Q: What does PET-MAD-S 1.6 (machine-learned potential) give for trigonal ordered Mg0.5Zn0.5O (space group P3m1, #156) (biaxially strained by -1.5% in the (11-20) plane)?
A: The volume per atom is 11.6 Å³/atom.

Task: estimate the Tersoff (force field) result for rhombohedral ordered Ge0.25Si0.75 (space group R3m, #160) (biaxially strained by -1.5% in the (0001) plane).
Answer: volume per atom 20.2 Å³/atom

Q: What does PBE give for CrMoC2 (space group R-3m) (+2% biaxial strain in the (0001) plane)?
A: The volume per atom is 9.8 Å³/atom.

Q: What does rev-vdW-DF2 give for trigonal ordered WSe1.5Te0.5 (space group P3m1, #156) (ε_[1-100] = +2.4%, uniaxial)?
A: The volume per atom is 22.1 Å³/atom.

Q: What does MS2 give for CuPt-type In0.5Al0.5P?
A: The volume per atom is 22.9 Å³/atom.

Q: What does rigid-ion Morse (force field) give for cubic perovskite barium metatitanate (biaxially strained by +1.5% in the (110) plane)?
A: The volume per atom is 13.1 Å³/atom.
Experiment gives unstrained BaTiO3 (Pm-3m) a volume of 12.87 Å³/atom (diffraction).

Q: What does PBEsol give for monoclinic Al3Cd3InO12Sc2 (space group Cm, #8)?
A: The volume per atom is 12.0 Å³/atom.

Task: estimate the vdW-DF-C09 result for monoclinic AlCo6Ir2Ta3 (space group Cm, #8).
Answer: volume per atom 13.0 Å³/atom